{"compound": "SrAl2ZrO6", "space_group": "R32", "method": "DFT-PBEsol", "V/N [Å3/atom]": 10.2}
{"compound": "Ag2PdAuSn2", "space_group": "P4/nmm, No. 129", "method": "DFT-r2SCAN", "V/N [Å3/atom]": 19.4}
{"compound": "HfZrTiNi4As3P", "space_group": "Pm", "system": "+2% biaxial strain in the (001) plane", "method": "MACE-MPA-0 (machine-learned potential)", "V/N [Å3/atom]": 15.7}
{"compound": "BiScO3", "space_group": "Pcca, No. 54", "method": "DFT-HSE06", "V/N [Å3/atom]": 15.4, "measured": "BiScO3 (C2): volume = 13.73 Å³/atom (diffraction)"}
{"compound": "D022 NbPd3", "space_group": "I4/mmm, No. 139", "system": "under 2 GPa", "method": "PET-MAD-S 1.6 (machine-learned potential)", "V/N [Å3/atom]": 15.1, "measured": "NbPd3 (I4/mmm) at ambient pressure: volume = 15.01 Å³/atom (diffraction)"}
{"compound": "KO2Cl", "space_group": "Cmcm, No. 63", "method": "DFT (LDA)", "V/N [Å3/atom]": 15.5, "measured": "volume = 18.07 Å³/atom (293 K, diffraction)"}
{"compound": "Pd2Si", "space_group": "P-62m, No. 189", "system": "(10-10) in-plane biaxial strain of -1%", "method": "DFT-r2SCAN", "V/N [Å3/atom]": 14.0, "measured": "unstrained Pd2Si (P-62m): volume = 13.94 Å³/atom (diffraction)"}
{"compound": "NbPt5Zn2", "space_group": "I4/mmm, No. 139", "system": "(001) in-plane biaxial strain of -1%", "method": "DFT-PBEsol", "V/N [Å3/atom]": 14.6}